With r²SCAN, we obtain for ordered Cd₀.₅Hg₀.₅Te [P3m1, trigonal] a mean atomic volume of 35.5 Å^3/atom.
With MACE-MPA-0 (machine-learned potential), we obtain for InAlSb2 [Cm] a mean atomic volume of 26.4 Å^3/atom.
Calculations on Ti2CN [R-3m] (+3% uniaxial strain along [1-100]) with GFN1-xTB (tight binding) yield a mean atomic volume of 9.6 Å^3/atom.
Calculations on Cd₂MnS₂Se [P3m1, trigonal] with PBE (remark: not the ground state) yield a mean atomic volume of 25.9 Å^3/atom.
With PBE+D3(BJ), we obtain for ZrSnS2Se2 [Cm] (-2.4% biaxial strain in the (100) plane) a mean atomic volume of 23.1 Å^3/atom.
Calculations on monteponite (CdO) with LDA yield a mean atomic volume of 12.6 Å^3/atom. When CdO (Fm-3m) is measured, the volume is 12.95 Å³/atom (diffraction).
With r²SCAN, we obtain for BaTeF₆ [Fdd2, orthorhombic] (+2% uniaxial deformation along [010]) a mean atomic volume of 16.1 Å^3/atom. As measured, unstrained BaTeF6 (Fdd2) has a volume of 16.11 Å³/atom (diffraction).
With SevenNet-l3i5 (machine-learned potential), we obtain for LiCuB₂C₂ [P-3m1, trigonal] a mean atomic volume of 7.7 Å^3/atom.
With PBE, we obtain for beta-pyrochlore CsOs₂O₆ (under biaxial strain of -3% in the (001) plane) a mean atomic volume of 14.3 Å^3/atom.
Calculations on NaAgAs [P6₃/mmc, hexagonal] with PBE yield a mean atomic volume of 20.1 Å^3/atom.
With RPBE+D3, we obtain for 4H-SiC [P63mc] a mean atomic volume of 10.4 Å^3/atom. In the lab, SiC (51-layer polytype, R3m) shows a volume of 10.34 Å³/atom (diffraction).
Calculations on TiWAl₄ [Amm2, orthorhombic] (-1% uniaxial deformation along [001]) with PBEsol yield a mean atomic volume of 15.1 Å^3/atom.